Calculated properties

PET-OMat-S (machine-learned potential) predicts that cubic Sr2CdWO6 has a relative total energy (I4/m phase taken as zero) of 56.41 meV per atom.

mBJ gives wurtzite aluminum nitride [P6$_{3}$mc, hexagonal] (-2.4% biaxial strain in the (0001) plane, other dimensions held) a calculated lowest direct bandgap of 6.080 eV. When unstrained AlN (P63mc) is measured, the band gap is 6.1 eV.

PBEsol predicts that Pb2CuWO6 [I4/m] has a D(E) averaged from about 0.2 eV below to about 0.2 eV above E$_{F}$ of 0.293 states/eV per atom.

PBEsol predicts that Co$_{2}$NiSi$_{6}$ [Cmcm, orthorhombic] has a D(E) averaged from about 0.4 eV below to about 0.4 eV above E$_{F}$ of 0.258 states/eV per atom and an E − E(I4/mmm ordering) of -3.252 meV per atom.

PBEsol gives Ba$_{2}$SiVS$_{6}$ [P$\bar{3}$m1, trigonal] a V/N of 21 A^3/atom.

PBE+D3 gives Na$_{2}$CuF$_{4}$ [P2$_{1}$/c, monoclinic] (+1.5% biaxial strain in the (100) plane) a magnetic moment per atom of 0.1 μB per atom.

r²SCAN+D3(BJ) predicts that Mo4Se3S5 [Cm] (-1.2% biaxial strain in the (100) plane) has an a of 25.94 Å, a unit-cell parameter b of 3.179 Å, a lattice constant c of 5.499 Å, a mass density of 5.842 g/cc, an average distance from each atom to its closest neighbor of 2.421 Å and a shortest Mo–neighbor distance in the first coordination shell of 2.384 Å.

SevenNet-l3i5 (machine-learned potential) gives Pd4GePb [P-6m2] a Hill-averaged shear modulus G$_{H}$ of 12.64 GPa, an E$_{Hill}$ of 36.77 GPa, a C$_{11}$ of 165.8 GPa, a C$_{12}$ of 156.0 GPa, a C$_{13}$ of 97.96 GPa and a C$_{33}$ of 182.9 GPa.

GFN1-xTB (tight binding) gives SnSi$_{4}$Ge$_{5}$ [Cm, monoclinic] (remark: without LO-TO splitting) a highest Γ-point phonon frequency of 345 cm⁻¹.

PBE predicts that LaYAl2O6 [R32] (-0.8% uniaxial strain along [0001]) has an a of 5.369 Å, a lattice constant c of 12.90 Å, a mass density of 5.843 g/cc, an average distance from each atom to its closest neighbor of 2.001 Å, a shortest La–neighbor distance in the first coordination shell of 2.416 Å and a distance from La to its farthest first-shell neighbor of 2.416 Å.

HSE06 gives InGaZnO4 [R3m] a calculated lowest direct bandgap of 2.758 eV. As measured, InGaZnO4 (R-3m) has a band gap of 3.27 eV (powder, optical gap).

PBEsol predicts that Fe$_{2}$SbTe [P$\bar{6}$m2, hexagonal] (+0.8% uniaxial strain along [0001]) has a magnetic moment per atom of 0.6 μB per atom.

PBE gives In7P5As2 [C2] (C2 order with 52% unlike pairs) (remark: doubtful: it includes the strain energy of another functional's geometry) a heat of formation of -0.3 eV atom⁻¹.

PBEsol gives Ag$_{2}$Ni$_{3}$Sn$_{2}$ [C2/m, monoclinic] (-3.6% biaxial strain in the (001) plane, other dimensions held) a D(E) averaged from about 0.2 eV below to about 0.2 eV above E$_{F}$ of 0.567 states/eV per atom, a ΔE vs. the undeformed cell of 34.05 meV per atom and a direction-averaged in-plane stress σ$_{ip}$ (positive for tension) of -9.876 GPa.

HSE06 gives a 2D sheet of BiSb$_{3}$Se$_{6}$ (remark: doubtful: the cells may differ in a second way, such as a distortion that only some of them made, so their differences needn't come from the stated change) a conduction band minimum below the vacuum level of 3.8 eV.

PBEsol predicts that Nb$_{3}$AsP$_{2}$ [Cm, monoclinic] has a V/N of 16 A^3/atom.